Computed values

When the (11-20) surface of δ′-NbN in P63/mmc (4.5 Å film) is calculated with r²SCAN, the workfunction is 4.0 eV. Experimentally, NbN (phase not stated) has a work function of 3.92 eV. When TaMoN(100) surface in P4/nmm (4.6 Å film) is calculated with vdW-DF2, the workfunction is 4.0 eV. We ran HSE03 on a 2D sheet of HfSnS2Se2 in Pm (1 layer) (remark: doubtful) and found that its workfunction is 6.1 eV. When a (110) film of RhAl (about 8 Å thick) is calculated with LDA, the workfunction is 4.9 eV. We ran optB88-vdW on B2 nickel monoaluminide(110) surface in Pm-3m (8.2 Å film) and found that its workfunction is 5.0 eV. As measured, it has a work function of 4.81 eV (CsCl structure (B2), (110) face, photoemission low-energy cutoff). We ran PBE on LiTlGe(10-10) surface in P63mc (15.6 Å film) and found that its workfunction is 3.8 eV. We ran WC on a 2D sheet of MoReS4 in Pm (2 layers) and found that its workfunction is 4.5 eV. We ran PBE on a 2D sheet of PdTa2S6 and found that its workfunction is 5.5 eV. We ran optB88-vdW on the (11-20) surface of HfZrN2 in P-6m2 (4.7 Å film) and found that its workfunction is 3.9 eV. When the (110) surface of TaNbRu2 in P4/mmm (4.3 Å film) is calculated with PBEsol, the workfunction is 4.4 eV. When a (10-10)-cut slab of tantalum nitride (about 7 Å thick, with V for the outermost Ta) is calculated with revPBE, the workfunction is 3.7 eV. When body-centered cubic niobium(110) surface (13.9 Å film) is calculated with PBEsol, the workfunction is 4.6 eV. In the lab, it shows a work function of 4.63 eV ((110) face). We ran rVV10 on α-molybdenum disilicide(001) surface (7.8 Å film) and found that its workfunction is 4.6 eV. In experiments on MoSi2 (I4/mmm), the work function is 4.5 eV (approximate mid-value of reported values). We ran PBE on the (11-20) surface of Ni3Cu3Al2 in R-3m (10.2 Å film) and found that its workfunction is 4.8 eV. We ran PW91 on MnP-type molybdenum monoarsenide(001) surface in Pnma (12.8 Å film) and found that its workfunction is 4.6 eV. We ran WC on cubic scandium nitride(001) surface (9.0 Å film) and found that its workfunction is 3.5 eV.